DFT results

formula & space group & case & functional & remark & result & measured \\
\hline
VCo$_4$Ga$_3$ & I4/mmm, no. 139 & - & r2SCAN & - & lattice parameter a 4.036 Å; lattice constant c 11.45 Å; mass density 8.832 g/cc; mean distance to the closest neighbouring atom 2.463 Å & - \\
wolframite-type gallium orthotantalate & - & +2% equibiaxial strain in (010) & r2SCAN & doubtful & hole effective mass (harmonic mean over directions) 2.752 m_e & - \\
La$_2$Pt$_4$InSi$_3$ & P$\bar{4}$m2, no. 115 & - & PET-MAD-S 1.6 (machine-learned potential) & - & stiffness matrix element C44 51.09 GPa; Voigt-Reuss-Hill Poisson ratio ν$_{VRH}$ 0.373; polycrystalline longitudinal sound velocity 3.899 km s⁻¹; transverse acoustic velocity v$_T$ in polycrystalline form 1.757 km s⁻¹; Debye temperature Θ$_D$ from the average sound velocity 220.1 K & - \\
Ti$_2$Se$_3$ & R$\bar{3}$m, no. 166 & - & vdW-DF3-opt1 & - & average volume per atom 20.0 Å³/atom & - \\
FeCr$_2$Te$_4$ & C2/m, no. 12 & - & PBEsol+DMFT & - & theoretical E$_g$ 0.00 eV & - \\
zinc-blende cadmium(II) selenide & - & - & HSE12s & - & theoretical min. direct gap 1.611 eV; hole effective mass (harmonic mean over directions) 0.278 m_e & band gap 1.7 eV (sphalerite, 300 K, direct); CdSe (P63mc): hole mass 0.6 m_e \\
Zr2Ti2Au & Cmmm & - & HSE06 & - & theoretical E$_g$ 0.00 eV & - \\
AgCu$_2$I$_4$ & P$\bar{4}$2m, no. 111 & +1% equibiaxial strain in (110) & r2SCAN & - & DOS within ~0.2 eV of E$_F$ 0.787 states/eV per atom; strain energy E$_s$ 0.907 meV per atom; average in-plane stress (tensile positive) 0.390 GPa & - \\
Ag2Hg2TiS4 & I-42m & - & PBEsol & without LO-TO splitting & highest phonon wavenumber at q = 0 (without LO–TO splitting) 374 cm-1 & - \\
ZrV$_2$WN$_2$ & P2$_1$/m, no. 11 & - & r2SCAN+SOC & - & DOS within ~0.4 eV of E$_F$ 0.464 states/eV per atom & - \\
Mn2FeSi & I4/mmm & - & MGGAC & - & magnetic moment per atom 1.58 μ_B/atom & - \\
MnPb$_4$ & Fmmm, no. 69 & +1% equibiaxial strain in (001) & PBEsol+DMFT & not the ground state & largest persistent d-electron local moment in the paramagnet 3.553 μ_B; largest equal-time local magnetic moment of any d shell 3.684 μ_B & - \\
YNi$_2$Cd & P6$_3$/mmc, no. 194 & - & PET-OMat-S (machine-learned potential) & - & ΔE$_f$ -0.28 eV per atom & - \\
vanadium monotelluride (VTe) & Cmcm, no. 63 & - & LDA & doubtful: it includes the strain energy of another functional's geometry & ΔE$_f$ -0.14 eV per atom & - \\
TaNbMo$_{14}$ & Cmmm, no. 65 & - & LDA & - & DOS within ~0.4 eV of E$_F$ 0.590 states/eV per atom & - \\
MgI2 & - & sheet & LDA & - & hole effective mass (harmonic mean over directions) 0.529 m_e & - \\
Cd$_2$SnCuO$_4$ & Imm2, no. 44 & - & LDA & doubtful: it relaxed to a cell whose proportions differ from the given one's by over 8% & DOS within ~0.2 eV of E$_F$ 0.383 states/eV per atom & - \\
ZrPtAl & P$\bar{6}$2m, no. 189 & uniaxially strained by -2% along [1$\bar{1}$00] & r2SCAN & doubtful: the average over energy may be far from the value at the Fermi level itself, and can even change the other way & DOS within ~0.2 eV of E$_F$ 0.628 states/eV per atom & - \\
BaMgNi$_5$P$_2$ & P4/mmm, no. 123 & - & LDA & doubtful: it includes the strain energy of another functional's geometry & ΔE$_f$ -0.61 eV per atom & - \\
LaZrAgN & Cmcm & +1% biaxial strain in the (100) plane & r2SCAN & - & first-shell Zr bond distance (max.) 2.305 Å; ε$_⊥$ (normal to the (100) plane) -0.745 % & - \\
Ga3Al5PAs7 & Pm & -0.8% uniaxial strain along [001] & PBEsol & - & average volume per atom 22.4 Å³/atom & - \\
ScTiPbN & P$\bar{3}$m1, no. 164 & - & PBEsol+DMFT & - & largest persistent d-electron local moment in the paramagnet 0.145 μ_B; largest equal-time local magnetic moment of any d shell 1.572 μ_B; effective mass enhancement 1.135 & - \\
CdMn2SSe2 & Imm2 & on the lattice of CdZn2SSe2 & PBEsol+DMFT & - & largest persistent d-electron local moment in the paramagnet 4.763 μ_B; largest equal-time local magnetic moment of any d shell 4.787 μ_B & - \\
Li$_2$V$_2$Se$_3$S & P3m1, no. 156 & - & CAM-B3LYP & - & theoretical E$_g$ 2.74 eV & - \\
C$_{12}$H$_{10}$Cl$_2$HgN$_2$O$_4$ & P$\bar{1}$, no. 2 & -3% equibiaxial strain in (001) & HSE06+D3 & - & electron effective mass m* 4.45 m_e & - \\
Ti$_4$CoCu & P4/mmm, no. 123 & - & r2SCAN & - & average volume per atom 14.9 Å³/atom & - \\
AgAuCu3In & P3m1 & - & r2SCAN+D3(BJ)-ATM+SOC & - & average volume per atom 14.8 Å³/atom & - \\
CrFeRhGe & F$\bar{4}$3m, no. 216 & - & WC & - & magnetic moment per atom 0.75 μ_B/atom & CrFeRhGe (alloy, Fm-3m): saturation moment per atom 0.725 μB (3 K, saturation magnetisation from M-H curve) \\
TiPtPb & F$\bar{4}$3m, no. 216 & - & EAM (force field) & - & Voigt–Reuss–Hill shear modulus 10.89 GPa; VRH Young's modulus 31.57 GPa; stiffness matrix element C11 132.0 GPa; stiffness matrix element C12 89.50 GPa; stiffness matrix element C44 6.72 GPa; Voigt-Reuss-Hill Poisson ratio ν$_{VRH}$ 0.449 & - \\
YRh$_6$Ge$_4$ & P$\bar{6}$m2, no. 187 & - & PBEsol & - & DOS within ~0.4 eV of E$_F$ 0.427 states/eV per atom & - \\
SrMnSb & P4/nmm, no. 129 & under 4.5 GPa pressure & PBEsol & - & average volume per atom 23.7 Å³/atom & - \\
Hf$_2$ZrNi$_4$P$_4$ & I$\bar{4}$2m, no. 121 & - & HISS & - & theoretical E$_g$ 0.00 eV & - \\